rhombohedral Ti2CS (R3m) by PET-OMat-S (machine-learned potential) → mean atomic volume 12.5 Å³ per atom; vs observed: Ti2CS (P63/mmc): volume = 12.49 Å³/atom (diffraction)
monoclinic ordered Al1.5In0.5S3 (Cm), +3% biaxial strain parallel to (001) by MACE-MPA-0 (machine-learned potential) → mean atomic volume 27.4 Å³ per atom
rhombohedral Mg4SnSe2Te3 (R3m), -2% biaxial strain parallel to (0001) by r2SCAN+rVV10 → mean atomic volume 24.3 Å³ per atom
cubic ZrCuPdAl (F-43m) by mBEEF → mean atomic volume 15.6 Å³ per atom